{"compound": "Ga3Al3As5Sb", "space_group": "P3m1, no. 156", "method": "r2SCAN", "single-crystal elastic constant C33 [GPa]": 145.9, "single-crystal elastic constant C44 [GPa]": 38.52, "Poisson's ratio (Voigt–Reuss–Hill average)": 0.242, "theoretical Vickers hardness (Hv, empirical model) [GPa]": 6.598, "longitudinal acoustic velocity (polycrystalline average) [km s⁻¹]": 5.298, "shear sound speed (polycrystalline) [km s⁻¹]": 3.090}
{"compound": "LuZrNO2", "space_group": "Pmma", "method": "MACE-MPA-0 (machine-learned potential)", "min. optical phonon freq. at Γ (imag. as negative) [cm-1]": -339.1}
{"compound": "BaSrZr2O6", "space_group": "R3m", "method": "PBE", "directional harmonic mean hole mass ⟨1/mh*⟩⁻¹ [m₀]": 1.348}
{"compound": "KNaH2S2", "space_group": "Pm, no. 6", "system": "-1% (001) biaxial strain", "method": "PBE", "b [angstrom]": 4.900, "unit cell dimension c [angstrom]": 6.361, "D_calc [g/cm3]": 1.658, "mean NN distance [angstrom]": 1.860, "minimum first-shell coordination distance d_min of H [angstrom]": 1.355, "maximum first-shell bond length around hydrogen [angstrom]": 1.356}
{"compound": "K2NaGaP2", "space_group": "Ibam", "system": "-1.5% uniaxial strain along [010]", "method": "PBE", "me* [m₀]": 0.17}
{"compound": "RuNbO4", "space_group": "Cmmm, no. 65", "method": "PBE", "electronic density of states near the Fermi level (within about 0.2 eV) [states/eV per atom]": 0.554, "spin polarization near the Fermi level [%]": -46.47, "highest spin moment of any atom [Bohr magnetons]": 0.646}
{"compound": "MgZn5S6", "space_group": "Cm", "system": "at 2 GPa", "method": "PBE0@PBE", "calculated band gap [eV]": 4.20}
{"compound": "ordered ZnSe0.5Te0.5", "space_group": "R3m, no. 160", "method": "HSE06", "calculated Eg^dir [eV]": 1.580, "lab value": "ZnSe0.5Te0.5 (alloy, F-43m): band gap 2.12 eV"}
{"compound": "HfTaCN", "space_group": "Pmm2, no. 25", "method": "PBE", "electronic density of states near the Fermi level (within about 0.4 eV) [states/eV per atom]": 0.614}
{"compound": "Ba2RuNbO6", "space_group": "P4/mmm, no. 123", "method": "r2SCAN", "remark": "doubtful", "spin polarization near the Fermi level [%]": -72.75}
{"compound": "tin monoxide", "space_group": "Pmn2_1, no. 31", "method": "r2SCAN", "remark": "doubtful: it includes the strain energy of another functional's geometry", "ΔEf [eV atom⁻¹]": -1.33, "lab value": "SnO (P4/nmm): formation enthalpy -68.4 kcal/mol (single crystal, 298 K)"}
{"compound": "barium aluminum tantalate", "space_group": "P4/mmm, no. 123", "method": "PBE", "remark": "doubtful", "directional harmonic mean hole mass ⟨1/mh*⟩⁻¹ [m₀]": 1.339}
{"compound": "TaNbMoP3", "space_group": "R3, no. 146", "method": "SevenNet-0 (machine-learned potential)", "bulk modulus B [GPa]": 186}
{"compound": "TiNb3CN3", "space_group": "P4/mmm, no. 123", "system": "-1% (001) biaxial strain", "method": "r2SCAN", "lattice parameter a [angstrom]": 4.348, "unit cell dimension c [angstrom]": 4.419, "D_calc [g/cm3]": 7.566, "mean NN distance [angstrom]": 2.174, "minimum first-shell coordination distance d_min of Nb [angstrom]": 2.174, "maximum first-shell bond length around niobium [angstrom]": 2.209}
{"compound": "B2 PdCu", "space_group": "Pm-3m, no. 221", "method": "PBE", "cell volume per atom [Å³ per atom]": 13.7, "lab value": "volume 13.34 Å³/atom (diffraction)"}
{"compound": "InAlPAs", "space_group": "Pmm2, no. 25", "method": "PBEsol", "ΔEf [eV atom⁻¹]": -0.34}
{"compound": "Ga3BSb4", "space_group": "R3m, no. 160", "method": "PET-OMat-S (machine-learned potential)", "ΔEf [eV atom⁻¹]": 0.11}
{"compound": "WZ gallium arsenide", "method": "PET-MAD-S 1.6 (machine-learned potential)", "G_VRH [GPa]": 40.30, "Young's modulus (Voigt–Reuss–Hill average) [GPa]": 99.80, "energy relative to zinc blende [meV atom⁻¹]": 11.54, "Poisson's ratio (Voigt–Reuss–Hill average)": 0.238, "theoretical Vickers hardness (Hv, empirical model) [GPa]": 6.085, "longitudinal acoustic velocity (polycrystalline average) [km s⁻¹]": 4.723, "lab value": "GaAs (F-43m): Poisson's ratio 0.24, longitudinal speed of sound 5.24 km/s; GaAs (phase not stated): shear modulus 46.6 GPa (isotropic average); GaAs (zinc blende, F-43m): microindentation hardness 721 kgf/mm² (20 g load, PMT-3 microhardness tester); GaAs (zincblende, F-43m): Young's modulus 120 GPa"}
{"compound": "Ba3WS6", "space_group": "Fm-3m, no. 225", "method": "PET-OMAD-S (machine-learned potential)", "ΔEf [eV atom⁻¹]": -1.26}
{"compound": "tellurium-I", "system": "(0001) biaxial strain, ε∥ = +2%, ε⊥ = 0", "method": "PBE+D4", "strain energy [meV atom⁻¹]": 5.131, "⟨σ∥⟩ (tension positive) [GPa]": 1.152}
{"compound": "ZrPtSe2Te2", "system": "two-dimensional crystal", "method": "HSE06@PBE", "calculated band gap [eV]": 0.65}
{"compound": "W3MoGeSi7", "space_group": "Imm2, no. 44", "method": "PBE", "remark": "doubtful: it includes the strain energy of another functional's geometry", "ΔEf [eV atom⁻¹]": -0.30}
{"compound": "TaNbCN", "space_group": "P3m1, no. 156", "method": "PET-MAD-S 1.6 (machine-learned potential)", "G_VRH [GPa]": 64.89, "Young's modulus (Voigt–Reuss–Hill average) [GPa]": 177.4, "single-crystal elastic constant C11 [GPa]": 292.1, "single-crystal elastic constant C12 [GPa]": 178.4, "single-crystal elastic constant C13 [GPa]": 176.4, "single-crystal elastic constant C33 [GPa]": 362.5}
{"compound": "Mn3Se2", "space_group": "P4mm, no. 99", "method": "MACE-MPA-0 (machine-learned potential)", "cell volume per atom [Å³ per atom]": 17.0}